Computed values

Ga<sub>2</sub>Ca<sub>5</sub>As<sub>6</sub> (Pbam); r2SCAN+rVV10; cell volume per atom 23.6 Å³ per atom [expt.: volume 23.90 Å³/atom (diffraction)]
TiSb2 (I4/mcm), (110) surface; r2SCAN; E<sub>vac</sub> − E<sub>F</sub> 4.97 eV
W<sub>3</sub>V (Immm), spin-orbit: if heavy; the bands' velocities (r2SCAN, with PBEsol's spin-orbit correction); ħω_p (r2SCAN, incl. any SOC correction) 6.16 eV
In<sub>8</sub>Sb<sub>7</sub>As (F-43m); r2SCAN; compression modulus 45 GPa
NaIn(CO3)2 (R-3); r2SCAN; cell volume per atom 11.2 Å³ per atom
Cd<sub>5</sub>Te<sub>4</sub>S (R3m); r2SCAN; calculated minimum vertical gap between the valence and conduction bands 0.72 eV
spiroffite (Mn<sub>2</sub>Te<sub>3</sub>O<sub>8</sub>); HSE06, on the structure from r2SCAN+U; high-frequency dielectric constant ε<sub>∞</sub> 3.75
Cu<sub>2</sub>PbO<sub>2</sub> (C2/c); r2SCAN; lattice contribution to the thermal conductivity at 300 K, maximized over direction (Boltzmann equation, r2SCAN functional) 3.50 W/(m·K)
Rh<sub>2</sub>BeO<sub>4</sub> (Pnma), temperature: 300, mass of: Rh, mass: 27.0; Boltzmann equation in r2SCAN, with Rh's mass set to 27; off-diagonal share of the phonon thermal conductivity at 300 K from r2SCAN Boltzmann transport with one atomic species assigned a different mass 1.00 %; 4-phonon to total scattering rate ratio τ<sub>4ph</sub>⁻¹/τ<sub>tot</sub>⁻¹ for heat-carrying modes with one element's mass rescaled (phonon BTE, r2SCAN, 300 K) 2.0 %; phonon mean free path at 50% cumulative lattice thermal conductivity at 300 K (BTE, r2SCAN, one element's mass changed) 142.1 nm; lattice thermal conductivity along the a axis at 300 K from the Boltzmann transport equation in r2SCAN with the atomic mass of one element changed 80.76 W/(m·K); r2SCAN lattice thermal conductivity κ<sub>lat</sub> in the b direction at 300 K from the Boltzmann transport equation with one element's mass altered 86.88 W/(m·K); phonon thermal conductivity in the c direction at 300 K from the BTE with r2SCAN force constants and one element assigned a different mass 91.49 W/(m·K)
In<sub>2</sub>Ba<sub>4</sub>Te<sub>2</sub>S<sub>5</sub> (P4/mbm); HSEsol, of the electrons alone, at long wavelengths; linear birefringence 0.103; refractive index n 2.407
PtCu<sub>2</sub>Y<sub>2</sub>SrBa<sub>2</sub>O<sub>10</sub> (C2/m); Meep, on r2SCAN+U with the gap of HSE06; wire grid polarizer contrast ratio at 248 nm 4.4 dB; wire-grid transmission for the passed polarisation at 248 nm 85 %
B31 NiSi; r2SCAN; shear modulus μ 92 GPa; elastic modulus (E) 236 GPa [expt.: NiSi (Pnma): Young's modulus 132 GPa (average in polycrystalline thin film)]
wurtzite-derived MoZn<sub>3</sub>N<sub>4</sub>; an optimally tuned hybrid with spin-orbit coupling; calculated band gap 3.22 eV
Pd<sub>2</sub>Th<sub>5</sub> (C2/c); r2SCAN; magnetic moment 0.00 μB per atom
GaHo<sub>2</sub>Se (Cmcm); r2SCAN; formation enthalpy -1.43 eV atom⁻¹
kuksite (Pb<sub>3</sub>Zn<sub>3</sub>TeO<sub>14</sub>P<sub>2</sub>); Boltzmann equation in r2SCAN; mean phonon Γ/ω at 300 K (r2SCAN BTE) 11.17 %